Formula  Symmetry  Case  Functional  Remark  Result  observed
cubic zinc oxide (ZnO)  #216  ε_[110] = -0.8%, uniaxial  GGA-PBEsol  without LO-TO splitting  maximum zone-center phonon frequency (no LO-TO splitting) 392 cm-1  unstrained ZnO (P63mc): highest zone-centre phonon = 551.7 cm⁻¹ (single crystal, 10 K, inelastic neutron scattering)
tetragonal InRhIrTa  #119  -  r²SCAN  -  D_calc 15.25 g/cc; avg. NN distance r_NN 2.791 Å; unit-cell parameter a 4.154 Å; c-axis lattice parameter 7.457 Å; Ta-site bond length averaged over the 12 nearest neighbours 2.840 Å  -
monoclinic AlGaB2N4  #8  (100) in-plane biaxial strain of -2.4%  HSE06+BSE  -  n at 589 nm including e–h interaction 2.285  -
trigonal In3AuPd2  #164  -  SevenNet-0 (machine-learned potential)  -  bulk modulus 105 GPa  -
cubic RhMoNbTa  #216  -  GGA-PBEsol  -  formation enthalpy -0.25 eV/atom  -
Li2Ga2STe3  C2  -  MACE-MPA-0 (machine-learned potential)  -  G_VRH 12.70 GPa; VRH Young's modulus 33.14 GPa; Poisson's ratio (Hill) 0.304; polycrystalline longitudinal sound velocity 3.259 km/s; S-wave velocity of the polycrystalline material 1.729 km/s; Debye characteristic temperature from elastic data 190.0 K  -
CsICl2  R-3m  -  r²SCAN  -  maximum zone-centre vibrational frequency of the computational cell 262.9 cm-1; ΔE_mix vs. R-3m CsCl3 and R-3m CsI3 -179.3 meV per atom  -
orthorhombic Al4GaIn3La2  #38  -  GGA-PBEsol  -  formation enthalpy -0.32 eV/atom  -
monoclinic Y2La2TeSe3At4  #8  -  r2SCAN+D3(BJ)  -  harmonic average of the effective mass of holes over crystal directions 0.618 m₀; maximum zone-centre vibrational frequency of the computational cell 189.7 cm-1; ΔE_mix vs. Cm La4TeSe3At4 and Cm Y4TeSe3At4 10.71 meV per atom  -
orthorhombic AuKRbAs  #38  -  HSE06  -  computed band gap 1.52 eV  -
1T-silicon ditelluride  -  (0001) in-plane biaxial strain of +2.4%  r2SCAN+rVV10  -  cell volume per atom 28.7 A^3/atom  -
orthorhombic ZrHf2Sc9  #71  ε_[010] = -1.5%, uniaxial  HSEsol  -  computed band gap 0.00 eV  -
cubic AlAgIrZr  #216  -  mBEEF  -  formation enthalpy -0.61 eV/atom  -
orthorhombic ordered Si0.5Ge0.5  #25  -  SOGGA  -  computed band gap 0.36 eV  Si0.5Ge0.5 (alloy, amorphous): optical gap = 1.45 eV (film, hydrogenated a-Si,Ge:H, about 50 at.% Ge, glow discharge, Tauc plot)
In3GaBi4  I-42m  -  GGA-PBEsol  without LO-TO splitting  maximum zone-center phonon frequency (no LO-TO splitting) 172 cm-1  -
monoclinic K2HSI  #11  -  r2SCANh  -  computed minimum direct band gap 4.719 eV  -